DFT results

Calculations on the (001) surface of wolframite-type MgWO4 (space group P2/c) (5.0 Å film) with PBEsol yield an E$_{vac}$ − E$_{VBM}$ of 7.63 eV.
With HSE06, we obtain for a 2D form of monoclinic InSe (space group C2/m) (2-layer stack) an E$_{vac}$ − E$_{VBM}$ of 5.88 eV.
With PBE, we obtain for a (11$\bar{2}$0)-oriented Cd$_2$PCl surface (space group P3m1) (8.6 Å thick film) an E$_{vac}$ − E$_{VBM}$ of 5.31 eV.
Experimentally, Sb2Se3 (orthorhombic, Pbnm setting, Pnma) has an ionisation energy of 5.13 eV ((100) face, XPS valence band edge and secondary electron cut-off). Calculations on a sheet of Sb2Se3 (space group Pnma) (2 layers) with PBE0@PBE yield an E$_{vac}$ − E$_{VBM}$ of 5.58 eV.
Experiment gives AlN (P63mc) an ionisation energy of 9.5 eV (air-exposed epitaxial film, unchanged after sputter and anneal, synchrotron ARUPS). With WC, we obtain for a (110)-oriented AlN surface (space group F$\bar{4}$3m) (6.2 Å thick film) an E$_{vac}$ − E$_{VBM}$ of 5.79 eV.
As measured, GeS (orthorhombic layered, Pnma) has an ionisation energy of 5.74 eV (XPS). With HSE06@PBE, we obtain for a 2D form of orthorhombic GeS (2-layer stack) an E$_{vac}$ − E$_{VBM}$ of 5.20 eV.
With PBEsol, we obtain for a (100)-oriented InGa$_2$P$_2$As surface (space group Imm2) (4.0 Å thick film) an E$_{vac}$ − E$_{VBM}$ of 5.44 eV.
Calculations on a (001)-oriented HfZrO$_4$ surface (space group P2$_1$/c) (8.0 Å thick film) with HSE06@PBE yield an E$_{vac}$ − E$_{VBM}$ of 7.53 eV.
With PBEsol, we obtain for a (100)-oriented Zn$_3$SSe$_2$ surface (space group Cmc2$_1$) (5.9 Å thick film) an E$_{vac}$ − E$_{VBM}$ of 6.09 eV.
Calculations on a (11$\bar{2}$0)-oriented CdZnS$_2$ surface (space group R3m) (7.9 Å thick film) with PBEsol yield an E$_{vac}$ − E$_{VBM}$ of 6.04 eV.
Calculations on a (0001)-oriented ilmenite-type ZnTiO$_3$ surface (space group R$\bar{3}$) (14.1 Å thick film) with PBE yield an E$_{vac}$ − E$_{VBM}$ of 6.33 eV.
With HSE06, we obtain for a (110)-oriented half-Heusler TiPtGe surface (space group F$\bar{4}$3m) (8.4 Å thick film) (remark: doubtful: the step to a band edge, which was taken from another method's bands, may not hold here) an E$_{vac}$ − E$_{VBM}$ of 4.44 eV.
Calculations on a (10$\bar{1}$0)-oriented wurtzite AlP surface (10.0 Å thick film) with HSE06 yield an E$_{vac}$ − E$_{VBM}$ of 6.19 eV.
With r2SCAN, we obtain for a (100)-oriented GeSi$_3$ surface (space group C2) (6.7 Å thick hydrogen-passivated film) an E$_{vac}$ − E$_{VBM}$ of 4.48 eV.
With PBE, we obtain for a (10$\bar{1}$1)-oriented Y$_2$TeO$_6$ surface (space group R$\bar{3}$) (14.7 Å thick film) an E$_{vac}$ − E$_{VBM}$ of 5.93 eV.
Calculations on the (010) surface of monoclinic HfO2 (space group P21/c) (5.2 Å film) with HSE06@PBE yield an E$_{vac}$ − E$_{VBM}$ of 5.08 eV.